Computed values

| Formula | Symmetry | Case | Method | Remark | Result | expt. |
|---|---|---|---|---|---|---|
| HfNiGeSi | Pmn21, #31 | - | DFT (PBEsol) | - | lattice constant a 3.879 Å; lattice constant b 5.713 Å; lattice constant c 5.289 Å; density 9.575 g/cm³; mean distance to the nearest neighbour 2.435 Å; shortest distance from Ni to its first shell of neighbours 2.327 Å | - |
| ScSnSe2I | I-4m2 | - | DFT-LDA | - | electron effective mass 0.18 electron masses | - |
| lithium calcium germanate | I-42m, #121 | -0.5% (001) biaxial strain | DFT (PBE) | - | calculated smallest direct gap 4.311 eV | - |
| BeSe | Fm-3m | - | DFT (PBEsol) | - | volume 14.5 Å³ per atom | - |
| Al2TeSe | - | 2D slab | DFT (PBE) | - | mean distance to the nearest neighbour 2.571 Å; height between the outermost atoms 5.018 Å; lattice constant a 3.950 Å; mean distance from the Al site to its 4 nearest neighbours 2.587 Å | - |
| FePt2Ni | P4/mmm, #123 | uniaxial strain ∥ [001]: -2% | DFT (PBEsol) | - | mean transverse strain 0.725 % | - |
| vanadium dioxide | Fm-3m, #225 | - | PET-OMat-S (machine-learned potential) | - | longitudinal speed of sound in a polycrystal 9.395 km/s; transverse speed of sound in a polycrystal 5.149 km/s; elastic Debye temperature 814.2 K | VO2 (semiconducting (low-temperature), P21/c): Debye temperature 750 K (150 to 300 K, calorimetric, heat capacity) |
| wurtzite gallium nitride | P63mc, #186 | - | MACE-MPA-0 (machine-learned potential) | without LO-TO splitting | highest zone-center phonon 652 cm⁻¹ | highest zone-centre phonon 692 cm⁻¹ (300 K, inelastic x-ray scattering) |
| Ni2GeSi | Pmc21, #26 | +3% [100] uniaxial strain, lateral dimensions fixed | MACE-MPA-0 (machine-learned potential) | - | energy relative to the unstrained cell 5.748 meV/atom; uniaxial stress, positive in tension 4.696 GPa | - |
| MgZnF4 | Cmmm | +3% shear strain between [010] and [001] | DFT-LDA | - | energy relative to the unstrained cell 1.314 meV/atom; shear stress 1.294 GPa | - |
| lead zirconate | P4mm, #99 | lattice parameters set to PbTiO3 values | rev-vdW-DF2 | - | mean distance to the nearest neighbour 2.079 Å; mean distance from the Zr site to its first shell of neighbours 1.947 Å | - |
| CuAlO2 | P4mm | - | MACE-MPA-0 (machine-learned potential) | without LO-TO splitting | highest zone-center phonon 718 cm⁻¹ | CuAlO2 (rhombohedral delafossite, R-3m): highest zone-centre phonon 767.2 cm⁻¹ (Raman spectroscopy) |